compound  space group  case  theory  remark  result  experiment
Ni6PdFe3  P21/m, monoclinic  (100)-oriented surface, 12.6 Å thick film  DFT-PBEsol  -  average nearest-neighbor distance 2.423 Å; distance between the top and bottom atomic planes of the slab 11.47 Å; shortest interatomic distance 2.344 Å  -
PdBaP  P63/mmc, hexagonal  (11-20)-oriented surface, 10.4 Å thick film  DFT (r2SCAN)  -  work function φ 3.11 eV  -
CoFe3Ta2  -  (10-10)-oriented slab, thickness ≈ 12 Å, indices referred to the ordered cell, Ru substituted for the outermost Fe  DFT (r2SCAN)  doubtful  work function φ 4.34 eV  -
BiTeS  C2/m, monoclinic  (001)-oriented surface, 22.5 Å thick film  BLYP  doubtful: the gap is so narrow that the bands may be crossed or inverted  theoretical band-gap energy 0.12 eV  -
SbPS4  C2221, orthorhombic  -  hybrid DFT (HSE06)  -  volume per atom 26.8 Å3/atom  SbPS4 (P-1): volume 25.58 Å³/atom (293 K, diffraction)
Sc3HfC2Sb2  P3m1  (11-20) surface, 8.4 Å film  DFT (r2SCAN)  -  average nearest-neighbor distance 2.356 Å; distance between the top and bottom atomic planes of the slab 7.628 Å; shortest interatomic distance 2.097 Å  -
Sn2Ag4Au3  C2/m, monoclinic  neutral Au vacancy (V_Au) (next to 6 Ag, 3 Au and 3 Sn), 36-atom supercell  DFT (r2SCAN)  -  electronic DOS in a window of about ±0.4 eV centered on the Fermi energy 0.301 states/eV per atom  -
CdCl2-type CoCl2  -  2D sheet, 2-layer stack  hybrid DFT (HSE06)  -  theoretical band-gap energy 4.11 eV  CoCl2 (R-3m): band gap 3.9 eV (film, 1 layer, scanning tunnelling spectroscopy at low temperature)
L12 InPt3  -  Ga atom occupying a Pt lattice site (Ga_Pt), sublattice concentration 1/24  DFT (r2SCAN)  -  substitution energy E_sub -0.90 eV  -
NbAs2  C2/m, monoclinic  (100)-oriented surface, 4.1 Å thick film  DFT (r2SCAN)  -  specific surface energy 1.08 J m-2  -
HfSn2GeO8  P-4m2  neutral O vacancy (next to 1 Hf and 2 Sn), 24-atom cell, from the pure elements  DFT-PBEsol  -  formation enthalpy 4.08 eV  -
Ni4Pd  -  (110)-oriented slab, ~9 Å slab cut parallel to {100} of the cubic parent structure, with Au occupying the outermost Pd sites  HISS  -  theoretical band-gap energy 0.00 eV  -
YBaNO  Pca21, orthorhombic  -  DFT (r2SCAN)  -  enthalpy of formation -2.23 eV/atom  -
MgPt2Ga  P63/mmc  neutral Pt vacancy, 32-atom cell  DFT-PBEsol  -  electronic DOS in a window of about ±0.4 eV centered on the Fermi energy 0.380 states/eV per atom  -
SnZrSe4  Cmc21, orthorhombic  -  DD-r2SCANH  -  theoretical widest band gap in the vicinity of the Fermi level 1.271 eV; theoretical E_LUMO − E_HOMO 1.271 eV  -
CsPbAs  Cm  K substituting for Cs, 1 in 12  DFT-PBEsol  -  theoretical widest band gap in the vicinity of the Fermi level 0.570 eV; theoretical E_LUMO − E_HOMO 0.570 eV  -